Computed values

YInCO (space group P63mc, hexagonal)
functional: DFT (PBEsol)
average electron effective mass: 0.27 m_0

Cu2GeS2Te (space group Imm2, orthorhombic)
functional: SG4
volume: 20.3 Å^3/atom

ordered Ba0.5Sr0.5SnCl6 (space group R-3m, rhombohedral)
functional: r2SCAN meta-GGA
average electron effective mass: 0.43 m_0

CoPd7 intermetallic (space group I4/mmm, tetragonal)
functional: EAM (force field)
volume: 14.3 Å^3/atom

cadmium mercury zinc telluride Cd4HgZnTe6 (space group P3m1, trigonal), uniaxial strain ε = +1% along [0001]
functional: PET-OMat-S (machine-learned potential)
volume: 35.5 Å^3/atom

B2 TiRu (space group Pm-3m)
functional: r2SCAN+SOC
electronic density of states near the Fermi level (within about 0.2 eV): 0.233 states/eV per atom

Pd3NiCu2 intermetallic (space group P4/mmm, tetragonal)
functional: DFT-LDA
electronic density of states near the Fermi level (within about 0.2 eV): 0.949 states/eV per atom
spin polarisation of the electronic states near the Fermi level: -51.36 %
highest spin moment of any atom: 0.809 Bohr magnetons

ordered Ba0.5Ca0.5Zn2As2 (space group Cmmm, orthorhombic)
functional: SevenNet-0 (machine-learned potential)
enthalpy of formation: -0.62 eV atom⁻¹

lithium titanium rhodium germanide LiTiRhGe (space group F-43m, cubic)
functional: PET-OMAD-S (machine-learned potential)
bulk modulus: 145 GPa

La2FeIr4Ga3 intermetallic (space group P-4m2, tetragonal)
functional: r2SCAN meta-GGA
remark: not the ground state
enthalpy of formation: -0.70 eV atom⁻¹

ordered Mg0.5Zn0.5Al2Se4 (space group R3m, rhombohedral)
functional: MACE-MPA-0 (machine-learned potential)
enthalpy of formation: -0.82 eV atom⁻¹

zinc vanadium oxide Zn3V2O8 (space group C2/m, monoclinic)
functional: DFT (PBEsol)
calculated VBM–CBM gap: 2.56 eV
lab value: Zn3V2O8 (Cmce): band gap = 2.96 eV (powder, UV-vis absorption edge with integrating sphere)

CS2 (space group Pnma, orthorhombic), at 1.5 gigapascals
functional: HSE06+D3
d_max from S to its first coordination shell: 1.540 Å
ΔV/V_0: -19.57 %

In3BP2As2 (space group Cmm2)
functional: DFT-LDA
remark: doubtful: the gap is so narrow that the bands may be inverted
harmonic average of the effective mass of holes over crystal directions: 0.395 m_0

LiCoCl3 (space group Cmc21), spins alternating (001) planes
functional: r2SCAN+D3(BJ)
crystal density: 2.720 g cm⁻³
mean nearest-neighbor separation: 2.282 Å

Fe5CoNi2 intermetallic (space group I4/mmm, tetragonal)
functional: PBEsol+DMFT
max. long-lived d moment (PM state): 1.707 Bohr magnetons
maximum instantaneous local moment of a d shell: 2.334 Bohr magnetons
quasiparticle mass renormalization: 3.500

CsCaSbCl6 (space group P312)
functional: r2SCAN meta-GGA
volume: 36.7 Å^3/atom

indium sulfide InS (space group Pnnm, orthorhombic), +1.5% [001] uniaxial strain, lateral dimensions fixed
functional: r2SCAN50
remark: doubtful: a control may not isolate what it is meant to, or may not be quite as described
calculated minimum direct band gap: 4.946 eV
lab value: unstrained InS (Pnnm): smallest direct gap = 2.45 eV (single crystal, 290 K, electroreflectance)

ordered Mg0.4Hg0.6S0.8Se0.2 (space group I-4m2, tetragonal)
functional: r2SCAN meta-GGA
volume: 25.4 Å^3/atom

Rb3RuH6 (space group Fm-3m), at 3 GPa
functional: DFT-LDA
net magnetic moment μ: 0.10 μ_B/atom

Cd4Zn2S3Se3 (space group C2/m)
functional: SOGGA
remark: doubtful: it includes the strain energy of another functional's geometry
enthalpy of formation: -0.45 eV atom⁻¹

titanium nickel germanide Ti3Ni4Ge4 (space group Immm, orthorhombic), under biaxial strain of +1% in the (001) plane
functional: PET-OMat-S (machine-learned potential)
E(ε) − E(0): 2.323 meV atom⁻¹
mean in-plane stress σ_∥ (positive = tensile): 2.636 GPa

Ga4NAs3 (space group Cm, monoclinic)
functional: DFT-LDA
volume: 19.1 Å^3/atom

TiNi4Al5 intermetallic (space group P4/mmm, tetragonal)
functional: HSE06 hybrid DFT
remark: doubtful: it includes the strain energy of another functional's geometry
enthalpy of formation: -0.69 eV atom⁻¹